## cesium tetrabromocadmate (Cs₂CdBr₄) in P2₁/c
r²SCAN+rVV10 results
heat of formation: -1.64 eV atom⁻¹

## SrVF₅ in C2/c
r²SCAN+U results
volume: 16.1 Å3/atom
experiment: SrVF5 (P21/c): volume 13.46 Å³/atom (diffraction)

## LiAgCeBr₆ in P3̄1c
r²SCAN+rVV10 results
NN Li–Br separation: 2.72 Å
NN Ce–Br separation: 2.79 Å
NN Ag–Br separation: 2.83 Å

## Y₂Fe₃Rh₂B₄ in Fmmm
DFT-r2SCAN results
NN Fe–B separation: 1.99 Å
NN Rh–B separation: 2.22 Å
NN Y–B separation: 2.76 Å

## Ca₂LaMoO₆ in P1̄
r²SCAN+U results
NN Mo–O separation: 1.92 Å
NN Ca–O separation: 2.28 Å
NN La–O separation: 2.40 Å

## NaAc₂InTe₄ in P2/m
r²SCAN+rVV10 results
number of electrons in occupied 5s states per In atom: 1.9
centroid of the occupied In 5s PDOS (E_VBM = 0): -3.31 eV
number of electrons in occupied 5p states per In atom: 1.1
number of electrons in occupied 6d states per Ac atom: 1.9
number of electrons in occupied 5f states per Ac atom: 0.4
centroid of the occupied Ac 5f PDOS (E_VBM = 0): -3.23 eV

## Sr₂BiCuO₆ in C2/m
DFT-r2SCAN results
heat of formation: -1.80 eV atom⁻¹

## HfPd₉Sn₂ in P4/mmm
DFT-r2SCAN results
ωp: 2.76 eV
root mean square (RMS) electron velocity on the Fermi surface: 5.16 ×10⁵ m/s
product of resistivity and mean free path: 34.7 ×10⁻¹⁶ Ω m²
lowest plasma frequency ωp: 2.50 eV
largest intraband plasma frequency: 2.89 eV
product of resistivity and electron mean free path along the most favourable axis: 32.1 ×10⁻¹⁶ Ω m²